Simulation summary

- MoS$_{2}$, two-dimensional crystal: PET-OMAD-S (machine-learned potential) (remark: without LO-TO splitting) highest zone-center phonon 461 cm-1
- TaNb$_{2}$C$_{3}$ (Cm, No. 8): MS2 (remark: doubtful: it includes the strain energy of another functional's geometry) formation energy -0.49 eV/atom
- YScO$_{3}$ (P3m1, No. 156), fixed LaScO$_{3}$ cell: DFT (PBE) electron effective mass 1.00 m_e
- NaMgBO$_{3}$ (C2/c, No. 15), uniaxial [100] strain of -1%: DFT (PBE) (remark: without LO-TO splitting) highest zone-center phonon 1228 cm-1
- MgZn$_{2}$O$_{3}$ (P3m1, No. 156), P3m1 ordering, 17% unlike pairs: r2SCAN meta-GGA formation energy -2.04 eV/atom
- HfTa$_{3}$NbC$_{5}$ (I4mm, No. 107): SevenNet-l3i5 (machine-learned potential) bulk modulus 297 GPa
- TaOs2Al (Fm-3m): r2SCAN+rVV10 density of states within about 0.2 eV of the Fermi level 0.028 states/eV per atom
- SiO2 (C2): DFT-LDA volume 17.0 Å³/atom [experiment: SiO2 (P3221): volume 12.56 Å³/atom (diffraction)]